rhombohedral B2O6TiZn (space group R-3)
functional: HSE06
theoretical VBM–CBM gap: 4.44 eV

chalcopyrite BeGeN2
functional: HSE06
theoretical VBM–CBM gap: 4.46 eV
observed: BeGeN2 (Pmc21): band gap 4.9 eV (powder, diffuse reflectance)

monoclinic CuHgPS2Si (space group P21)
functional: HSE06
theoretical VBM–CBM gap: 1.88 eV

monoclinic Ge5O22Sr4Ti4 (space group P21/c)
functional: DD-r2SCANH with spin-orbit coupling
theoretical VBM–CBM gap: 5.02 eV

orthorhombic silicon disulfide (space group Ibam)
functional: HSE06
theoretical VBM–CBM gap: 4.26 eV

monoclinic IrS6ScY2 (space group P21/c)
functional: HSE06
theoretical VBM–CBM gap: 1.80 eV

orthorhombic Cd3F4HgO2 (space group Ibca)
functional: HSE06
theoretical VBM–CBM gap: 3.00 eV

In3Nb2O4 (space group P-3m1)
functional: r2SCAN+rVV10
theoretical VBM–CBM gap: 0.00 eV

orthorhombic Cm3TaO7 (space group Ama2)
functional: HSE06
theoretical VBM–CBM gap: 4.43 eV

tetragonal Ba3Se5V (space group I4/mcm)
functional: HSE06
theoretical VBM–CBM gap: 1.24 eV

cubic C16Nb15W (space group Im-3m)
functional: r2SCAN
theoretical VBM–CBM gap: 0.00 eV

tetragonal Ca3CdMgO5 (space group I4mm)
functional: r2SCAN
theoretical VBM–CBM gap: 2.29 eV